First-principles data

According to BLYP, ordered Ga₀.₄Al₀.₆As (R3m, no. 160) has a mean electron effective mass of 0.04 m_e.
At the PET-OMat-S (machine-learned potential) level, Sb₃Ga₃P₂As₄ (Cm, no. 8) shows a shear modulus (Hill average) of 27.74 GPa, a Young's modulus (Hill average) of 69.54 GPa, a Poisson's ratio (Hill average) of 0.253, a longitudinal speed of sound in a polycrystal of 4.028 km/s, a transverse speed of sound in a polycrystal of 2.316 km/s and an elastic Debye temperature of 261.7 K.
According to PBE+D4, cubic perovskite LaAlO₃ (uniaxial [110] strain of -1%) has a calculated smallest direct gap of 3.371 eV. In experiments on unstrained LaAlO3 (R-3c), the band gap is 5.6 eV (single crystal, optical measurement).
At the LDA level, CoNi₂Cu₃Sn₂ (Pm, no. 6) (uniaxial [100] strain of -3%) shows a volume of 12.5 Å³/atom.
According to vdW-DF-C09, Ba₂PbTi₃O₉ (P3̄m1, no. 164) has a calculated band gap of 1.83 eV.
At the GGA-PBE level, ordered InP₀.₅As₀.₅ (P3m1, no. 156) shows a lowest optical phonon at the zone centre (negative if imaginary) of 34.83 cm⁻¹.
At the GGA-PBEsol level, Co₂NiSi₆ (P3̄m1, no. 164) shows a volume of 12.6 Å³/atom.
According to r²SCAN, Ba₃Ni₂O₅F₂ (I4/mmm, no. 139) has a net magnetic moment of 0.17 μB/atom.
According to GGA-PBE, Tm₂CrFeB₄ (Pmmn, no. 59) has a lattice constant a of 3.376 Å, a lattice constant b of 10.17 Å and a lattice constant c of 5.854 Å.
According to PET-OMat-S (machine-learned potential), InP has a shear modulus (Hill average) of 30.76 GPa, a Young's modulus (Hill average) of 78.45 GPa and an energy relative to the wurtzite structure of -2.23 meV/atom. Measurements on it find a shear modulus of 34 GPa and a Young's modulus of 92 GPa (zincblende, single crystal, 300 K, any direction within (111) plane, derived from measured elastic constants, ultrasound velocity).
According to GGA-PBE, InSe (I4/mcm) (remark: without LO-TO splitting) has a highest zone-center phonon frequency of 220 cm-1. Measurements on InSe (gamma (layered), R3m) find a highest zone-centre phonon of 227 cm⁻¹ (Raman).
According to GGA-PBEsol, NbRu₂Pt (Fm3̄m, no. 225) has a calculated band gap of 0.00 eV.